formula; space group; system; functional; calculated electronic band gap [eV]; measured
trigonal ZnMg5O6; P31m, no. 157; +3% (10-10) biaxial strain, out-of-plane dimension fixed; HSE06@PBE; 4.45; -
cubic Ga4AsP3; P-43m, no. 215; -; GW (G₀W₀@PBE); 1.80; GaP0.75As0.25 (alloy, F-43m): band gap 2.12 eV (300 K, indirect, single-crystal epitaxial film, optical measurement)
α-Ta5Si3; I4/mcm; -0.5% biaxial strain in the (001) plane; LDA; 0.00; unstrained Ta5Si3 (I4/mcm): band gap 0 eV (metallic, no gap)
BaSrZr2O6; Amm2; +1% uniaxial strain along [001], other dimensions held; LDA; 3.11; -
antiperovskite PbCa3O; Pm-3m, no. 221; uniaxially strained by +2% along [110], zero transverse strain; PBEsol; 0.00; -
orthorhombic VNb2Ti3N6; Amm2, no. 38; -; rev-vdW-DF2; 0.00; -
orthorhombic Hg4CdSTe4; Imm2, no. 44; -; PBEsol; 0.00; -
TiVSi4; P21/m; -; rSCAN; 0.00; -
monoclinic Nb7TaP8; P2/m, no. 10; -; LAK; 0.00; -
orthorhombic AlIn3B2N6; Amm2, no. 38; -; LDA; 0.00; -
trigonal Zn3HgTe4; P3m1, no. 156; -; optB88-vdW; 0.20; -
cubic TlYRbCsCl6; F-43m, no. 216; with the lattice vectors of CsRbScTlCl6; PBE0; 5.24; -
tetragonal Ir2GdKS6; P4/mmm, no. 123; -; r²SCAN; 0.00; -
Ruddlesden-Popper Sr2SnO4; I4/mmm; +0.75% biaxial strain in the (001) plane; HSE06@PBE; 4.06; unstrained Sr2SnO4 (Cmce): optical gap 4.6 eV (roughly, at an unstated temperature, by optical absorption)
SrCaTi2O6; I-42m; -3.6% biaxial strain in the (001) plane; BLYP; 2.42; -
trigonal Ge2Sn; P3m1, no. 156; -1.5% isotropic strain within the (0001) plane; PBE; 0.00; -
TlCaF3; Pm-3m; -; GW (G₀W₀@PBE); 6.97; -
tetragonal NbKO3; -; uniaxially strained by +2.4% along [100], zero transverse strain; GW (G₀W₀@LDA); 2.78; -
orthorhombic Ag3Na3P2; Pmmm, no. 47; -; WC; 0.00; -
tetragonal CuLaOSe; P4/nmm, no. 129; +2% isotropic strain within the (110) plane; BLYP; 1.23; unstrained CuLaOSe (ZrCuSiAs type, P4/nmm): band gap 2.8 eV
monoclinic SnCuInAg; Pm, no. 6; -1.2% isotropic strain within the (001) plane; PBEsol; 0.00; -
trigonal NiMgO2; P3m1, no. 156; -; HSE06; 4.22; -
wurtzite MgTe; P63mc; +2.4% uniaxial strain along [0001], other dimensions held; HSE06@PBE; 2.97; unstrained MgTe (β, wurtzite, P63mc): band gap 3.49 eV (direct)
YScAlN3; P3m1; +1.2% uniaxial strain along [1-100]; LDA; 0.16; -